DFT results

GaAl4Ni in P4/mmm; GGA-PBEsol; mean atomic volume 16.4 A^3/atom
MoLi3O3F3 in R3, -2% biaxial strain in the (0001) plane; r²SCAN; mean atomic volume 9.9 A^3/atom
BaPd2Ge in R-3m; BEEF-vdW; mean atomic volume 24.4 A^3/atom
theta-Al2O3, +1.6% uniaxial strain along [100]; r²SCAN; mean atomic volume 9.4 A^3/atom; vs experiment: unstrained Al2O3 (C2/m): volume 9.37 Å³/atom (diffraction)
rock-salt YN in Fm-3m, +1% biaxial strain in the (001) plane; vdW-DF; mean atomic volume 15.4 A^3/atom; vs experiment: unstrained YN (Fm-3m): volume 14.50 Å³/atom (diffraction)
rock-salt ZrN in Fm-3m, -2.4% biaxial strain in the (111) plane; LAK; mean atomic volume 12.1 A^3/atom; vs experiment: unstrained ZrN (Fm-3m): volume 11.99 Å³/atom (diffraction)
pyrochlore Ta2Ca2O7, -3% uniaxial strain along [111]; r²SCAN; mean atomic volume 12.7 A^3/atom; vs experiment: unstrained Ta2Ca2O7 (Fd-3m): volume 12.67 Å³/atom (diffraction)
Ga2Zr in P6/mmm; r²SCAN+SOC; mean atomic volume 17.7 A^3/atom; vs experiment: Ga2Zr (Cmmm): volume 17.69 Å³/atom (diffraction)
AlNiGe in F-43m, at 16 GPa; GGA-PBEsol; mean atomic volume 13.2 A^3/atom
MnBaPF in P4/nmm; r²SCAN+rVV10; mean atomic volume 21.0 A^3/atom; vs experiment: volume 20.75 Å³/atom (293 K, diffraction)
MgTi4SnC2 in P-6m2; mBEEF; mean atomic volume 15.0 A^3/atom
Cd2SrO3 in P-3m1; LAK; mean atomic volume 14.9 A^3/atom
GeSi3 in P-3m1; LDA; mean atomic volume 20.0 A^3/atom
SrTe2 in I4/mcm; GGA-PBEsol; mean atomic volume 33.5 A^3/atom
rutile-type IrO2, +2% uniaxial strain along [100]; vdW-DF-cx; mean atomic volume 10.6 A^3/atom; vs experiment: unstrained IrO2 (P42/mnm): volume 10.68 Å³/atom (diffraction)
β-WO3 in Pbcn, -0.5% uniaxial strain along [100]; CHGNet 0.3.0 (machine-learned potential) (remark: doubtful: the cells may differ in a second way, such as a distortion that only some of them made, so their differences needn't come from the stated change); mean atomic volume 14.5 A^3/atom; vs experiment: unstrained WO3 (P21/c): volume 13.22 Å³/atom (diffraction)
PtWZr6 in I4/mmm, -2.4% uniaxial strain along [110]; r²SCAN+SOC; mean atomic volume 20.6 A^3/atom
MoZrP in P-62m; AM05; mean atomic volume 15.5 A^3/atom
PtS in P42/mmc, -1.6% biaxial strain in the (110) plane; GFN1-xTB (tight binding) (remark: doubtful: it relaxed to a cell whose proportions differ from the given one's by over 8%); mean atomic volume 18.6 A^3/atom; vs experiment: unstrained PtS (P42/mmc): volume 18.36 Å³/atom (diffraction)
Mo8W in I4/mmm; PET-MAD-S 1.6 (machine-learned potential); mean atomic volume 15.8 A^3/atom
GaHf2C in R-3m; r²SCAN; mean atomic volume 16.1 A^3/atom
La2O3 in R-3c; HSE; mean atomic volume 17.5 A^3/atom; vs experiment: La2O3 (Ia-3): volume 18.62 Å³/atom (diffraction)
ZnK4Sb2 in R-3m, +2% biaxial strain in the (10-10) plane; rev-vdW-DF2+U; mean atomic volume 43.5 A^3/atom
SnZn2SiAs4 in I-42m, -1.6% biaxial strain in the (001) plane; HISS; mean atomic volume 22.6 A^3/atom
InScB2N4 in I-42m; revTPSS; mean atomic volume 9.8 A^3/atom
BeHg3S2Se2 in Fmm2, -1% biaxial strain in the (001) plane; GGA-PBEsol; mean atomic volume 23.3 A^3/atom
Sn2ZrY in Pm; r²SCAN+SOC; mean atomic volume 25.1 A^3/atom
PtO2 in P63mc; r²SCAN+D3(BJ); mean atomic volume 11.7 A^3/atom
Rb2HfF4Cl2 in C2/m; SevenNet-0 (machine-learned potential); mean atomic volume 23.4 A^3/atom
In3B2AsSb4 in R3m; optB88-vdW; mean atomic volume 28.1 A^3/atom
Al3NPAs in Imm2; LDA; mean atomic volume 16.7 A^3/atom
Na2RbLiS2 in P4mm; LDA; mean atomic volume 23.2 A^3/atom